Simulation summary

- SrZnSbAs (P4/nmm): r2SCAN meta-GGA volume 25.3 Å³/atom
- CaPb$_3$Br$_8$ (P$\bar{4}$3m): r2SCAN+rVV10 net moment 0.00 μB/atom
- KBr$_2$Cl (Pnma): r2SCAN+rVV10 density 3.31 g/cm³, energy above competing phases -14 meV/atom, cohesive energy 2.46 eV/atom
- Ti2GaH (I4/mcm): r2SCAN+rVV10 field gradient Vzz at Ga 6.65 10²¹ V/m², asymmetry η of the gradient at Ga 0.00, quadrupole resonance frequency of ⁶⁹Ga 13.74 MHz, quadrupole coupling of ⁶⁹Ga 27.48 MHz
- K$_2$P$_2$S$_6$ (Immm): an independent-particle absorption spectrum (r2SCAN+rVV10, shifted to HSE06's gap) birefringence at 589 nm 0.259, refractive index at 589 nm 2.21, calculated height of the onset of absorption above the band gap 0.28 eV
- ZrNbI$_4$ (Cm): PBE+D3 volume 29.9 Å³/atom
- WSeS (P$\bar{6}$m2): HSE06 hybrid DFT calculated band gap 1.26 eV; vs expt.: WSeS (P3m1): optical gap 1.84 eV (film, 1 layer, photoluminescence band centre)
- K2AuAs (Cmcm): r2SCAN+rVV10 static permittivity 11.2
- Ga$_2$O$_3$ (C2): r2SCAN meta-GGA density 5.74 g/cm³, cohesive energy 4.82 eV/atom; vs expt.: Ga2O3 (C2/m): cohesive energy 4.94 eV per atom (heats of formation); Ga2O3 (α, R-3c): density 6.46 g/cm³
- wurtzite-derived Zn$_2$PN$_3$: the Wannier-Mott model (on r2SCAN's masses and permittivity) radius of the exciton by the Wannier-Mott model 10.4 Å, binding energy of the exciton by the Wannier-Mott model 0.137 eV
- CaCu$_4$In (F$\bar{4}$3m): r2SCAN meta-GGA energy of formation -0.18 eV/atom
- LiSi6As3 (C2/m): r2SCAN meta-GGA net moment 0.00 μB/atom